DFT results

| crystal | space group | method | average volume per atom [A^3/atom] | experimental value |
|---|---|---|---|---|
| Ta16Cu2Au2AlGa3 | I422 | PET-MAD-S 1.6 (machine-learned potential) | 17 | - |
| Zn2HgS3 | Cmc2_1 | PET-OMat-S (machine-learned potential) | 22 | - |
| MoOI3Cl | Cm | rev-vdW-DF2 | 28 | - |
| Pb4SSe3 | C2/m | PET-MAD-S 1.6 (machine-learned potential) | 29 | - |
| zircon-type ScVO4 | I41/amd | HSE06 hybrid DFT | 12 | volume 11.79 Å³/atom (296 K, diffraction) |
| Rh2AgAuP4O16 | C2/m | MACE-MPA-0 (machine-learned potential) | 13 | - |
| Sc3ZnO | Pm-3m | HSE06 hybrid DFT | 17 | - |
| HfRhCuZn | F-43m | DFT (PBEsol) | 15 | - |